First-principles data

Al2 As2 In1 Sb1 (space group P3m1) by TM -> directionally averaged hole effective mass (harmonic mean) 0.185 mₑ
As1 Ta1 Y1 (space group I4/mmm), (001) plane strained biaxially by +2.25% by MS-B86bl -> DOS within ~0.2 eV of EF 0.616 states/eV per atom, energy difference ΔE with respect to the unstrained lattice 15.68 meV/atom, average in-plane stress (σxx + σyy)/2 (tensile > 0) 5.288 GPa
Rb2NaInI2Cl2 (space group P2/m) by r2SCAN -> volume 38.8 Å³ per atom
Nb1 Pt1 Se8 Sn2 (space group P2/m), same cell size and shape as NbSn2PtS8 by rVV10 -> DOS within ~0.4 eV of EF 0.404 states/eV per atom
magnesium metatitanate (space group Cmcm) by MACE-MPA-0+D3(BJ) (machine-learned potential) -> B0 189 GPa; vs observed: MgTiO3 (R-3): bulk modulus 161 GPa (single crystal, high-pressure single-crystal X-ray diffraction)
Al1 Co1 Pt1 Ti1 (space group F-43m) by PET-OMat-S (machine-learned potential) (remark: not the ground state) -> lowest ω_opt(Γ) (< 0 if imaginary) 140.6 cm⁻¹
hexagonal nickel monotelluride by SevenNet-0 (machine-learned potential) -> highest phonon frequency at q = 0 for the cell used in the calculation 167.4 cm⁻¹
CaLa2HfO6 (space group R3) by SevenNet-l3i5 (machine-learned potential) -> ΔEf -3.42 eV/atom